Simulation summary

Nb3TeI7 in P3m1, -1.6% uniaxial strain along [11-20]
functional: r2SCAN+D3(BJ)
remark: doubtful
hole conductivity effective mass (directional harmonic mean): 1.924 mₑ

BaAu in Pm-3m
functional: HSE06 hybrid DFT
computed E_gap: 0.00 eV

CdAlBr5 in Immm
functional: DFT-LDA
volume: 28.7 Å^3/atom

post-aragonite CaCO3, at 6 gigapascals
functional: rSCAN
hole conductivity effective mass (directional harmonic mean): 1.359 mₑ

Ca3WO6 in P21/c, +2.4% uniaxial strain along [100], other dimensions held
functional: DFT (PBEsol)
computed E_gap: 3.10 eV
measured: unstrained Ca3WO6 (P21/c): band gap 3.6 eV (powder, diffuse reflectance)

K2PbMnV2O8 in P-3m1
functional: DD-RSH-CAM
max. atomic spin moment ms: 4.672 μB

ScTaMoIr in F-43m, lattice fixed to that of TiTaMoIr
functional: MS-B86bl
mean density of states in a window of roughly ±0.2 eV centred on EF: 0.912 states/eV per atom
average Fermi velocity: 3.433 10⁵ m/s

Ga2Al3InN6 in P1
functional: DFT (PBEsol)
strong-absorption edge at α = 10 × 10⁴ cm⁻¹: 3.615 eV
reflectance (589 nm): 19.65 %
refractive index at a wavelength of 589 nm: 2.593
extinction coefficient at 589 nm: 0.010
refractive index at a wavelength of 193 nm: 2.712
extinction coefficient at 193 nm: 1.527

BaCa3Rh6Cu2 in R3m
functional: MACE-MPA-0 (machine-learned potential)
lowest optical-branch frequency at the BZ center (negative for an imaginary mode): 64.46 cm^-1

H2Pb2O3 in P-3m1
functional: DFT-LDA
volume: 13.7 Å^3/atom

CdPtF6 in P-31c
functional: HSE06 hybrid DFT
computed E_gap: 4.43 eV

YLu3Cu4C4 in Pmm2
functional: r2SCAN+D3(BJ)
energy relative to the I-42m ordering: -0.673 meV per atom